Computed values

We ran r2SCAN on Sr1 Zn5 (F$\bar{4}$3m, No. 216) and found that its V/N is 18.7 Å3/atom. Measurements on Sr1 Zn5 (Pnma) find a volume of 19.59 Å³/atom (diffraction).
When Al1 Cl6 Sb1 (C2/m, No. 12) is calculated with rev-vdW-DF2, the V/N is 29.2 Å3/atom.
We ran SevenNet-0 (machine-learned potential) on argyrodite Li$_{6}$PO$_{5}$Br and found that its V/N is 11.4 Å3/atom.
When As1 Au2 Cu1 (P4/mmm, No. 123) is calculated with MS0, the V/N is 15.9 Å3/atom.
We ran PBEsol on Au3 Ba2 O6 Y1 (P4/mmm, No. 123) and found that its V/N is 17.2 Å3/atom.
We ran HSE06 on Pb2Cd2SSe3 (P3m1) and found that its V/N is 32.8 Å3/atom.
When Ir3RuO8 (Immm) (+3% uniaxial strain along [100]) is calculated with PBEsol, the V/N is 10.6 Å3/atom.
When silicon (Ia$\bar{3}$, No. 206) (+3.6% uniaxial strain parallel to [001]) is calculated with PET-MAD-S 1.6 (machine-learned potential), the V/N is 18.8 Å3/atom. When unstrained Si (Ia-3) is measured, the volume is 18.26 Å³/atom (diffraction).
When Mo3Ru3Ga2 (R3m) (+3% biaxial strain in the (0001) plane) is calculated with HSE06, the V/N is 14.8 Å3/atom.
We ran LDA on krypton (Fm$\bar{3}$m, No. 225) (P = 6 GPa) and found that its V/N is 27.7 Å3/atom.
We ran SG4 on magnesium orthogermanate (I$\bar{4}$2d, No. 122) and found that its V/N is 12.0 Å3/atom. When Mg2GeO4 (Fd-3m) is measured, the volume is 10.01 Å³/atom (diffraction).
When Ca1 In1 Pt1 Sn1 (Cmc2$_{1}$, No. 36) (P = 2 GPa) is calculated with PBEsol, the V/N is 21.6 Å3/atom.
When Sc3FeGa3Ge2 (P-62m) is calculated with PBEsol, the V/N is 16.6 Å3/atom.
When Al1 In5 P5 Sb1 (P3m1, No. 156) is calculated with PBEsol, the V/N is 25.9 Å3/atom.
When Au7 Ni2 (P$\bar{3}$1m, No. 162) is calculated with EAM (force field), the V/N is 15.8 Å3/atom.
We ran HSE06+D3 on arsenic monosulfide (C2/c, No. 15) and found that its V/N is 27.0 Å3/atom. When AsS (C2/c) is measured, the volume is 25.38 Å³/atom (diffraction).
We ran SevenNet-l3i5 (machine-learned potential) on Ni8AuInSn2 (P3m1) (at 4 GPa) and found that its V/N is 13.5 Å3/atom.
We ran rev-vdW-DF2 on sudovikovite (platinum diselenide) (biaxial ε$_{∥}$ = +0.75%, (0001) plane) and found that its V/N is 20.6 Å3/atom. When unstrained PtSe2 (P-3m1) is measured, the volume is 20.18 Å³/atom (diffraction).
We ran PBEsol on Br6 Pd1 Sr1 (R$\bar{3}$, No. 148) (+2% uniaxial strain parallel to [1$\bar{1}$00]) and found that its V/N is 29.4 Å3/atom.
When Pd2Pb (P63/mmc) (+1% biaxial strain in the (0001) plane) is calculated with r2SCAN, the V/N is 18.3 Å3/atom.
We ran vdW-DF-C09 on Sc3 Sn1 (Pm$\bar{3}$m, No. 221) and found that its V/N is 22.1 Å3/atom.
When As2 Bi1 Lu6 Sb3 (C2/m, No. 12) is calculated with MACE-MPA-0 (machine-learned potential), the V/N is 26.7 Å3/atom.
When Pb7Bi2 (P-31m) (-2.4% biaxial strain in the (0001) plane) is calculated with r2SCAN+SOC, the V/N is 31.5 Å3/atom.
We ran HSE06 on Li1 Lu2 Nb1 O6 (P2$_{1}$/c, No. 14) (biaxial ε$_{∥}$ = -0.8%, (010) plane) and found that its V/N is 11.6 Å3/atom.